First-principles data

Crystal, Space group, System, Functional, Remark, Result, expt.
Ti₂CN, Cm, -, PET-OMat-S (machine-learned potential), -, mean atomic volume 10 Å³/atom, -
Cu₂InAlO₄, P3̄m1, -, r2SCAN, -, ΔHf -1.7 eV atom⁻¹, -
In₆P₅As, Cm, -, PET-OMAD-S (machine-learned potential), -, θD^el 280.8 K, -
Rb₂CdSe₂O₆, R3̄m, -, r2SCAN, -, density 4.708 g/cm³; average nearest-neighbor distance 1.993 Å; lattice parameter along the a axis 5.770 Å; c 19.72 Å; mean distance between the rubidium site and the 9 closest atoms 3.069 Å, "a = 5.75, c = 19.669 Å (298 K, diffraction)"
body-centered cubic Nb, -, -, CHGNet 0.3.0 (machine-learned potential), -, longitudinal wave velocity of the polycrystalline aggregate 4.161 km s⁻¹; transverse wave speed cT in a polycrystalline solid 1.073 km s⁻¹; θD^el 138.0 K, "longitudinal speed of sound 4.92 km/s (polycrystal, 293 K), transverse speed of sound 2092 m/s (293 K), Debye temperature 277 K (calorimetric, low-temperature specific heat)"
Hf2ZrSe4Te2, C2/m, +3% biaxial strain in the (100) plane, PBE+D3(BJ), -, mean atomic volume 27 Å³/atom, -
NbSe2, -, "sheet, +0.5% biaxial strain in its plane", r2SCAN, -, work function Φ 5.7 eV, -
Ga₃PAs₂, Cm, Cm order with 50% unlike pairs, GFN1-xTB (tight binding), -, mean atomic volume 23 Å³/atom, -
Sc₃InYN₅, R3m, -, PBE, -, density 5.444 g/cm³; average nearest-neighbor distance 2.298 Å; lattice parameter along the a axis 3.289 Å; c 39.92 Å; mean distance between the yttrium site and the 6 closest atoms 2.388 Å, -
ScTaPd₂Sn₂, R3m, -, PBEsol, doubtful: it includes the strain energy of another functional's geometry, ΔHf -0.6 eV atom⁻¹, -
WMo₄, I4/m, +0.5% biaxial strain in the (100) plane, PET-OMat-S (machine-learned potential), -, energy relative to the unstrained structure 1.065 meV atom⁻¹; half-trace of the in-plane stress tensor (compression negative) 2.163 GPa, -
Zr₁₀Al₆O, P3̄1m, -1.2% biaxial strain in the (11-20) plane, PET-MAD-S 1.6 (machine-learned potential), -, mean atomic volume 19 Å³/atom, -
InGaSSe, P3m1, "+3.6% biaxial strain in the (0001) plane, other dimensions held", MACE-MPA-0+D3(BJ) (machine-learned potential), -, frequency of the lowest Γ-point optical mode (negative values denote imaginary frequencies) 18.73 1/cm, -
Cd₆ZnS₇, I4̄m2, "-3% biaxial strain in the (110) plane, other dimensions held", LDA, -, average nearest-neighbor distance 2.411 Å; minimum first-shell coordination distance d_min of Cd 2.445 Å; maximum distance from Cd to its first-shell neighbors 2.448 Å, -
CdHg₅Te₆, C2, -, LDA, -, mean atomic volume 29 Å³/atom, -
GeSi₃O₈, P2/m, +2% biaxial strain in the (010) plane, PBEsol, -, lattice parameter along the a axis 4.333 Å; b-axis lattice constant 2.702 Å; c 8.691 Å; density 4.649 g/cm³; average nearest-neighbor distance 1.792 Å; minimum first-shell coordination distance d_min of Ge 1.840 Å, -
GeS2, Ibam, "+2.4% biaxial strain in the (001) plane, other dimensions held", SCAN, -, me* 0.70 m₀, -
Ta, Im3̄m, -, optB88-vdW, -, mean atomic volume 18 Å³/atom, volume 18.01 Å³/atom (diffraction)
NaMnW₂O₈, P2/c, -, r2SCAN, -, magnetic moment 0.0 μ_B/atom, -
Hf3Ni2Si3, Cmcm, -3% biaxial strain in the (001) plane, PET-OMat-S (machine-learned potential), -, mean atomic volume 15 Å³/atom, unstrained Hf3Ni2Si3 (Cmcm): volume 15.35 Å³/atom (diffraction)
NiAs-type MnSe, P63/mmc, +2% biaxial strain in the (0001) plane, PBE, -, lattice parameter along the a axis 3.860 Å; c 6.069 Å; density 5.680 g/cm³; average nearest-neighbor distance 2.696 Å; minimum first-shell coordination distance d_min of Se 2.696 Å; maximum distance from Se to its first-shell neighbors 2.696 Å, "unstrained MnSe (NiAs type, P63/mmc): a = 3.87, c = 6.3 Å (powder, 4.2 K, neutron diffraction); unstrained MnSe (cubic, Fm-3m): density 5.35 g/cm³"
TiFePtNi, Pmmm, -, r2SCAN+rVV10, doubtful, average DOS within approximately ±0.2 eV of the Fermi level 0.377 states/eV per atom; average Fermi velocity 3.710 10⁵ m/s; spin polarisation in the vicinity of the Fermi level -76.33 %; largest atomic spin magnetic moment 2.605 Bohr magnetons, -
Sr2TiZrO6, P4/mmm, -, HSE06, -, calculated VBM–CBM gap 3.8 eV, -
orthorhombic PtSi, Pnma, -, PET-OMAD-S (machine-learned potential), -, mean atomic volume 15 Å³/atom, volume 14.95 Å³/atom (diffraction)